crystal, space group, system, experimental value, functional, theoretical band gap [eV]
In2Ga3Al2As7, R3m, -, -, HSE06, 0.85
Ga2PSb, R3m, +1.2% biaxial strain in the (0001) plane, -, HSE06, 0.23
Sc3Ag2Zn, P4/mmm, on the lattice of Sc3Cu2Zn, -, HSE06, 0.00
Al5N2PAs2, R3m, 4 GPa, -, HSE06, 0.00
Hg2ZnSe3, P3m1, -, -, HSEsol, 0.34
Rh2CuNi3, Cmmm, -, -, PBEsol, 0.00
Cd2SiTe4, I-42m, -, -, HSE06, 2.24
NiAgCu3, R3m, -, -, vdW-DF-C09, 0.00
Ag2CdGeS4, I-42m, on the lattice of Ag2CdSnS4, "unstrained Ag2CdGeS4 (orthorhombic, Pna2_1, Pna21): band gap 2.32 eV", HSE06, 1.59
GaS (gallium(II) sulfide), R3m, -, "GaS (3-layer polytype, R3m): band gap 2.53 eV (nanostructure, optical)", SOGGA, 1.46
Mg2AlNbO6, I4/m, -, -, HSE06, 5.09
PtAuCuZn, Pmmm, -, -, rev-vdW-DF2, 0.00
NbRuCu, P6_3/mmc, same cell size and shape as NbRuIr, -, LDA, 0.00
Sr2SiGeO6, Fm-3m, -, -, DD-r²SCANH, 4.46
Rb4H2O2BrCl, Pm, -, -, HSEsol, 5.04
Nb3Se2Te4, P3m1, 4 GPa, -, HISS, 0.00